Calculated properties

Task: estimate the PBEsol result for ordered AgAlS0.5Te1.5 (#1).
Answer: mean atomic volume 27.2 Å³/atom

Task: estimate the PBEsol+DMFT result for NbRh2Zn (#225).
Answer: calculated band gap 0.00 eV

Q: What does M06-SX give for α-Sb2Te3 ([11-20]–[1-100] shear strain: +1.2%)?
A: The calculated Eg^dir is 0.517 eV.

Q: What does PBEsol give for Ba2Cd2As2O (#139)?
A: The calculated band gap is 0.00 eV.

Q: What does PET-OMAD-S (machine-learned potential) give for W3Sn (#223)?
A: The mean atomic volume is 16.5 Å³/atom.

Q: What does HSE06 give for A15 Cr3Rh (Pm-3n) (-0.5% biaxial strain in the (001) plane)?
A: The mean atomic volume is 11.8 Å³/atom.

Q: What does MACE-MPA-0 (machine-learned potential) give for Pb3Hg3S4Te2 (#156) (remark: without LO-TO splitting)?
A: The ω_max(Γ) is 219 cm^-1.

Task: estimate the BEEF-vdW result for Li2LaRuO6 (#225).
Answer: lowest zone-center optical phonon frequency (negative if imaginary) -176.3 cm^-1

Q: What does MS0 give for Sc8Fe3RuPd4 (#139)?
A: The near-Fermi-level density of states (DOS, window half-width ≈ 0.4 eV) is 0.310 states/eV per atom.

Q: What does MS-PBEl give for Y4Sb3Bi (#65) (remark: doubtful: it includes the strain energy of another functional's geometry)?
A: The E_f is -1.16 eV per atom.

Task: estimate the LDA result for MoIr2 (#191).
Answer: near-Fermi-level density of states (DOS, window half-width ≈ 0.2 eV) 0.945 states/eV per atom and average electron speed at the Fermi level 5.285 10⁵ m/s

Task: estimate the LDA result for TaRhAl5 (#123).
Answer: mean atomic volume 15.6 Å³/atom

Q: What does PBEsol give for NiAs-type CoAs?
A: The a-axis length is 3.514 angstrom, the c lattice constant is 4.949 angstrom, the calculated density is 8.399 g/cm³ and the mean nearest-neighbour (NN) spacing is 2.376 angstrom.
As measured, CoAs (Pnma) has a density of 8.22 g/cm³ (300 K).

Q: What does r2SCAN+D3(BJ) give for C38H22 (P21/c) (remark: without LO-TO splitting)?
A: The ω_max(Γ) is 3210 cm^-1.

Q: What does r2SCAN give for Pb3SSe2 (P-3m1) (+1.5% biaxial strain in the (0001) plane, other dimensions held)?
A: The mean nearest-neighbour (NN) spacing is 3.073 angstrom, the minimum distance from S to its nearest neighbors is 3.037 angstrom and the longest S bond length in the first coordination shell is 3.037 angstrom.

Q: What does MACE-MPA-0 (machine-learned potential) give for ZrNiGe4 (#123) (under biaxial strain of +2% in the (001) plane, other dimensions fixed) (remark: doubtful: it relaxed to a cell whose proportions differ from the given one's by over 8%)?
A: The strain-induced change in total energy is 8.305 meV atom⁻¹ and the average in-plane stress (σxx + σyy)/2 (tensile > 0) is 3.463 GPa.

Task: estimate the r2SCAN result for FePdS2 (#187).
Answer: longitudinal sound velocity vl (polycrystalline) 5.073 km/s, polycrystalline shear wave velocity 2.684 km/s and θD^el 354.8 K

Q: What does HSE06 give for TaRuPt4 (#216) (remark: without LO-TO splitting)?
A: The ω_max(Γ) is 313 cm^-1.

Task: estimate the rev-vdW-DF2 result for SnMoS3Se (#12).
Answer: E_f -0.41 eV per atom

Task: estimate the SevenNet-l3i5 (machine-learned potential) result for ordered YSi1.25Ge0.75 (#5).
Answer: mean atomic volume 20.6 Å³/atom

Task: estimate the PBEsol+DMFT result for TiMnFePt (#47) (+2.4% strain applied along the [001] axis).
Answer: maximum long-time d-shell magnetic moment in the paramagnetic phase 3.278 μB and maximum equal-time d-shell moment 3.496 μB

Task: estimate the r2SCAN result for ScZrCoSi2 (#12).
Answer: mean atomic volume 15.8 Å³/atom

Q: What does LDA+U give for VSe (#63) (+3% axial strain along [010] at fixed cross-section)?
A: The largest on-site spin moment is 2.575 μB.

Q: What does TM give for Na2UBr6 (#225)?
A: The largest on-site spin moment is 2.104 μB.

Q: What does mBEEF give for Hf2Cu2AlSiAs2 (#115)?
A: The near-Fermi-level density of states (DOS, window half-width ≈ 0.2 eV) is 0.187 states/eV per atom.

Task: estimate the PET-OMat-S (machine-learned potential) result for Ni4AgSn2Sb (I4/mmm) (remark: without LO-TO splitting).
Answer: ω_max(Γ) 209 cm^-1

Task: estimate the TASK result for Pb2MnGa2O6 (#166) (at 5 GPa).
Answer: near-Fermi-level density of states (DOS, window half-width ≈ 0.4 eV) 0.219 states/eV per atom, spin polarisation near the Fermi level 73.22 % and largest on-site spin moment 4.386 μB

Q: What does rVV10 give for C12H12Br4CuN2 (#2) (at 4 GPa)?
A: The near-Fermi-level density of states (DOS, window half-width ≈ 0.4 eV) is 0.077 states/eV per atom.

Q: What does HSE06 give for powellite (CaMoO4) (at 4 GPa)?
A: The calculated Eg^dir is 5.019 eV.
As measured, CaMoO4 (I41/a) at ambient pressure has a band gap of 3.87 eV (powder, optical band gap).

Task: estimate the rev-vdW-DF2 result for O2BrF (#9) (at 3 GPa).
Answer: mean atomic volume 14.0 Å³/atom

Q: What does HSE06 give for SnAsSe (#52)?
A: The calculated band gap is 1.91 eV.

Q: What does PET-OMat-S (machine-learned potential) give for Mn2Ti3AlS8 (#166)?
A: The incompressibility is 73 GPa.